Simulation summary

Compound; Symmetry; System; Method; Remark; Result; experiment
Mo1 O6 W1; Amm2, No. 38; -2% (001) biaxial strain; PBEsol; -; "lattice constant a 7.244 Å; lattice constant b 5.377 Å; lattice constant c 5.635 Å; density 5.686 g/cm³; mean distance to the nearest neighbour 1.777 Å; shortest distance from Mo to its first shell of neighbours 1.730 Å"; -
beta-cristobalite SiO2; Fd-3m, No. 227; external pressure of 1.5 GPa; WC; -; mean electron mass 0.59 electron masses; SiO2 (amorphous): electron mass = 0.5 m_e (film, tunnelling effective mass, thermally grown thin oxide, Fowler-Nordheim tunnelling)
fluorite-type PtAl2; -; -2% (001) biaxial strain; r2SCAN; -; "density of states within about 0.2 eV of the Fermi level 0.377 states/eV per atom; mean Fermi velocity 10.23 10⁵ m/s"; -
Mo1 Si4 Zr1; F222, No. 22; -; MACE-MPA-0 (machine-learned potential); -; bulk modulus 179 GPa; -
Ge7 Si1; Pmm2, No. 25; under +2.25% shear between [100] and [010]; LDA; without LO-TO splitting; top optical phonon 397 cm⁻¹; -
Li2 Na2 Se1 Te1; P4mm, No. 99; -; LDA; -; volume 21 Å³ per atom; -
Cd1 S1 Se1 Zn1; P3m1, No. 156; +2% (0001) biaxial strain; PBE; -; lowest optical phonon at the zone centre (negative if imaginary) 47.75 cm⁻¹; -
rocksalt LiCl; -; +1.5% (110) biaxial strain; PBEsol; -; volume 17 Å³ per atom; unstrained LiCl (Fm-3m): volume = 17.00 Å³/atom (diffraction)
O5 Sb1 Ta1; P1, No. 1; P1 ordering, 67% unlike pairs; PBEsol; -; energy relative to the Pm order -15.11 meV/atom; -
Cd2 S1 Se1; P-4m2, No. 115; -0.75% (001) biaxial strain; PBEsol; -; "energy relative to the unstrained cell 0.504 meV/atom; mean in-plane stress, positive in tension -0.349 GPa"; -
dyscrasite (Ag3Sb); Pmm2, No. 25; -; PBEsol; -; longest distance from Sb to its first shell of neighbours 3.153 Å; -
CaAu5; F-43m; -; PBEsol; doubtful: the k-mesh, or the interpolation on it, may be too coarse; density of states at the Fermi level 0.307 states/eV per atom; -
Fe1 Pd1; Pm-3m, No. 221; -; PET-OMat-S (machine-learned potential); not the ground state; volume 14 Å³ per atom; -
Mg2 O6 Sn1 Ti1; R3, No. 146; -; PBEsol; -; hole mass (harmonic mean over directions) 1.727 m_e; -
Pt2SeTe; -; sheet; PBE+SOC; doubtful; work function 4.5 eV; -
Ba2 O6 Pr1 Sb1; Fm-3m, No. 225; -; PBEsol; -; "spin polarisation near the Fermi level 100 %; largest spin moment on one atom 1.802 μB"; -
O8 Si3 Zr1; P-4m2, No. 115; -; HSE06@PBE; -; calculated smallest direct gap 6.436 eV; -
alpha-Hg3S2Cl2; -; external pressure of 1 GPa; r2SCAN; without LO-TO splitting; top optical phonon 313 cm⁻¹; -
Ta2NbN3; P3; -2.4% uniaxial strain along [11-20]; SevenNet-0 (machine-learned potential); -; volume 12 Å³ per atom; -
Hf3 N5 V2; R-3m, No. 166; uniaxial strain ε = +2% along [0001]; PBE; -; mean transverse strain -0.844 %; -
8H-ZnS; -; -3% (0001) biaxial strain; HSE06@PBE; -; calculated band gap 3.4 eV; unstrained ZnS (8H, P63mc): band gap = 3.83 eV
S7 Se1 Zn8; P3m1, No. 156; (0001) biaxial strain, ε∥ = +1.5%, ε⊥ = 0; PBE; -; "mean distance to the nearest neighbour 2.377 Å; shortest distance from Zn to its first shell of neighbours 2.363 Å; longest distance from Zn to its first shell of neighbours 2.491 Å"; -
K2NiF4-type Ca2GeO4; I4/mmm; at 5 GPa; PBEsol; -; "lattice constant a 3.695 Å; lattice constant c 11.55 Å; density 4.564 g/cm³; mean distance to the nearest neighbour 1.960 Å; shortest distance from O to its first shell of neighbours 1.848 Å; longest distance from O to its first shell of neighbours 1.886 Å"; Ca2GeO4 (K2NiF4 type, I4/mmm) at ambient pressure: a = 3.7, c = 11.88 Å (298 K, X-ray powder diffraction), density = 4.42 g/cm³ (298 K, X-ray density, X-ray powder diffraction)
CsH2PO4; P21/m; -1.5% biaxial strain in the (001) plane; HSE06@PBE; -; calculated band gap 7.0 eV; -